formula, space group, system, experiment, method, remark, cell volume per atom [Å³ per atom]
Pd2Ni2SiGe3, Pm, -, -, PET-OMat-S (machine-learned potential), -, 15
Y2AlN3, C2/m, -, -, PET-OMAD-S (machine-learned potential), -, 13
ordered Sn0.5Ge0.25Si0.25, P3m1, +1.5% biaxial strain in the (0001) plane, -, DFT (PBEsol), -, 28
B3Al2Sb5, I-4m2, -0.5% biaxial strain in the (001) plane, -, DFT (PBE), -, 23
Mg5Zn3Se6Te2, P1, P1 order with 58% unlike pairs, -, PET-MAD-S 1.6+D3(BJ) (machine-learned potential), -, 26
Pb8SSe4Te3, Pm, -, -, r2SCAN+rVV10, -, 31
Sc4InN5, R-3m, -, -, r2SCAN meta-GGA, -, 12
Ni2In3, P-3m1, -1% biaxial strain in the (0001) plane, unstrained Ni2In3 (P-3m1): volume 17.65 Å³/atom (diffraction), DFT (PBE), -, 18
ZnSiAs2, P4/mmm, -, -, vdW-DF, doubtful: it relaxed to a cell whose proportions differ from the given one's by over 8%, 20
Tb2Co15Ga2C3, R-3m, -, -, DFT (PBE), -, 12
CoNi3Si8, C2/m, +2% uniaxial strain along [010], -, DFT (PBE), -, 13
ZrGeSi4N8, Pm, +3% uniaxial strain along [001], -, PET-OMat-S+D3(BJ) (machine-learned potential), -, 12
ZrHfSiGe, Pm, -, -, DFT (PBEsol), -, 18
Zr4Al2CO, P-3m1, -, -, MACE-MPA-0 (machine-learned potential), -, 17
MnFeNi2, Pmmm, +2% biaxial strain in the (001) plane, -, PET-OMat-S (machine-learned potential), doubtful: it relaxed to a cell whose proportions differ from the given one's by over 8%, 12
BaCaNI, Pmm2, -, -, DFT (PBE), -, 34